DFT results

Crystal & Space group & System & Method & Remark & Result & measured \\
\hline
C40 NbSi2 & P6222 & - & PET-OMATPES (a learned potential that was trained on r2SCAN), at its own relaxed structure and not DFT's & - & volume 15 Å3/atom & volume = 14.60 Å³/atom (diffraction) \\
NbBr5 & P-1 & - & r2SCAN0 & - & a 6.727 Å; b-axis length 7.306 Å; c-axis length 9.849 Å; unit cell angle ∠(b, c) 109.27 degrees; unit cell parameter beta 91.01 degrees; interaxial angle gamma 116.04 degrees & - \\
rock-salt LaN & - & - & BEEF-vdW & - & a 5.327 Å & a = 5.29 Å (B1) \\
orthorhombic RbY(TeO₃)₂ & Pnma & - & PBE+D3 & - & formation energy per atom -1.9 eV/atom & - \\
chalcopyrite CuGaS₂ & - & - & BLYP & without LO-TO splitting & highest Γ-point phonon frequency 315 1/cm & highest zone-centre phonon = 372 cm⁻¹ (chalcopyrite, Raman spectroscopy) \\
CsTmCdTe3 & Cmcm & on the r2SCAN+rVV10 structure & CAM-B3LYP & 4f levels left out & theoretical VBM–CBM gap 4.7 eV & band gap = 2.01 eV (orthorhombic) \\
antifluorite Be₂C & - & - & DFT (LDA) & - & formation energy per atom -0.3 eV/atom & formation enthalpy = -117.2 kJ/mol, or -0.4049 eV/atom (298 K) \\
NiTa2O6 & P42/mnm & - & PBE0 & - & volume 11 Å3/atom & volume = 11.33 Å³/atom (diffraction) \\
geikielite (MgTiO₃) & R3̄ & - & vdW-DF2 & without LO-TO splitting & highest Γ-point phonon frequency 677 1/cm & highest zone-centre phonon = 714 cm⁻¹ (powder, 293 K, Raman spectroscopy) \\
natalyite (NaVSi₂O₆) & - & - & PBE+U & - & a 9.782 Å; b-axis length 8.825 Å; c-axis length 5.369 Å; unit cell parameter beta 106.85 degrees & a = 9.634, b = 8.741, c = 5.296 Å (on the paper's own axes) \\
tetragonal PbWO₄ & - & - & optB86b-vdW & - & formation energy per atom -2.1 eV/atom & formation enthalpy = -1121 kJ/mol (298 K, Kubaschewski's thermochemical tables) \\
hexagonal ReB₄ & P6₃/mmc & - & DFT-r2SCAN & - & elastic stiffness coefficient c33 1059 GPa; elastic stiffness coefficient c44 191 GPa; elastic stiffness coefficient c66 238 GPa & - \\
HgIn2Te4 & I-42m & - & rVV10 & - & rigidity modulus μ of the isotropic aggregate 12.9 GPa; aggregate Young's modulus 33.7 GPa; isotropic Poisson's ratio 0.301; elastic stiffness coefficient c11 39.5 GPa; elastic stiffness coefficient c12 26.7 GPa; elastic stiffness coefficient c13 21.4 GPa & C11 = 43.1 GPa (defect stannite, single crystal, 77 K, ultrasonic), C12 = 25.4 GPa (defect stannite, single crystal, 77 K or room temperature, ultrasonic pulse superposition), C13 = 21.8 GPa (defect stannite, single crystal, 77 K or room temperature, ultrasonic pulse superposition) \\
filled skutterudite CeRu₄P₁₂ & - & - & MS2 & - & magnetization M 0.0 μB/atom & - \\
zinc-blende ZnS & F4̄3m & - & r2SCAN+D4 & - & theoretical minimum direct band gap 2.75 eV & band gap = 3.54 eV (β, 300 K) \\
D024 TiPd₃ & - & - & SCAN & - & a 5.485 Å; c-axis length 8.950 Å & a = 5.49, c = 8.98 Å (DO24) \\
orthorhombic ZnSeO₃ & Pbca & - & BEEF-vdW, with its ensemble's spread & - & formation energy per atom -1.1 eV/atom & ZnSeO3 (phase not stated): formation enthalpy = -155.9 kcal/mol (298 K) \\
C14 ScOs₂ & - & - & r2SCAN+rVV10 & - & magnetization M 0.0 μB/atom & - \\
Zn2Mo3O8 & P63mc & - & DFT-r2SCAN & - & atomisation energy per atom 5.25 eV/atom & - \\
iridarsenite (IrAs₂) & P2₁/c & - & SCAN & - & volume 17 Å3/atom & volume = 17.34 Å³/atom (diffraction) \\
Heusler Co₂FeGe & - & - & HSEsol & - & formation energy per atom -0.3 eV/atom & formation enthalpy = -46 kJ/mol (give or take 0.022, at 298 K, by direct synthesis calorimetry) \\
orthorhombic Ca₂CuO₃ & Immm & - & r2SCANh, Reuss's bound, as under hydrostatic pressure & - & bulk modulus B0 123 GPa & - \\
Ti₃AlC₂ MAX phase & - & - & PBE+D3 & - & a 3.045 Å; c-axis length 18.423 Å & a = 3.07, c = 18.57 Å (MAX phase) \\
LiAlSi2O6 & C2/c & - & DFT-PBEsol & - & theoretical minimum direct band gap 5.58 eV & - \\